Computed values

[GGA-PBEsol] CoFe (Cmmm), uniaxial strain ε = +2.25% along [001]: cell volume per atom = 11.1 A^3/atom; vs experiment: unstrained CoFe (Pm-3m): volume 11.66 Å³/atom (diffraction)
[PET-OMat-S (machine-learned potential)] HfZrNi2Si4 (Pm), biaxial ε_∥ = -1.5%, (001) plane: cell volume per atom = 14.2 A^3/atom
[PBE+D2] Mg4N (Pm-3m): cell volume per atom = 16.1 A^3/atom
[SevenNet-l3i5 (machine-learned potential)] CsGaSeTe (Pmm2): cell volume per atom = 40.7 A^3/atom